Simulation summary

monoclinic LaBiTe3 (space group No. 12) by HSE06 -> calculated band gap 1.07 eV
tetragonal KBa4Bi3O (space group No. 140) by PBE -> calculated band gap 0.77 eV
monoclinic BaBeSi2O6 (space group No. 4) by r²SCAN -> calculated band gap 6.07 eV
tetragonal YbGa (space group No. 139) by r²SCAN -> calculated band gap 0.00 eV
sulvanite copper niobium selenide (space group No. 215) by HSE06 -> calculated band gap 2.26 eV; vs observed: band gap = 2.14 eV (powder, optical absorption)
tetragonal Li2InGaTe4 (space group No. 82) by HSE06 with spin-orbit coupling -> calculated band gap 2.27 eV
trigonal AgCoCl3 (space group No. 156) by HSE06 -> calculated band gap 1.51 eV
triclinic Y2Be2O5 (space group No. 2) by r²SCAN -> calculated band gap 4.62 eV
Bi3O4I (space group P4/mmm) by DD-r²SCANH with spin-orbit coupling -> calculated band gap 2.14 eV
rhombohedral bismuth triborate (BiB3O6) (space group No. 146) by r²SCAN -> calculated band gap 4.69 eV; vs observed: BiB3O6 (C2): band gap = 4.55 eV (single crystal)
Cr2SeS2 (space group P-1) by r²SCAN -> calculated band gap 0.54 eV
hexagonal Hf9Ta3Re2 (space group No. 194) by r²SCAN -> calculated band gap 0.00 eV
trigonal SrSn2Cl6 (space group No. 157) by optB86b-vdW -> calculated band gap 2.44 eV
CsCrI3 (space group Pbcn) by r²SCAN+rVV10 -> calculated band gap 0.57 eV
tetragonal Cs2SnO2F2 (space group No. 139) by HSE06 -> calculated band gap 2.52 eV
tetragonal Rb5Nb4VO15 (space group No. 75) by r²SCAN+rVV10 -> calculated band gap 1.42 eV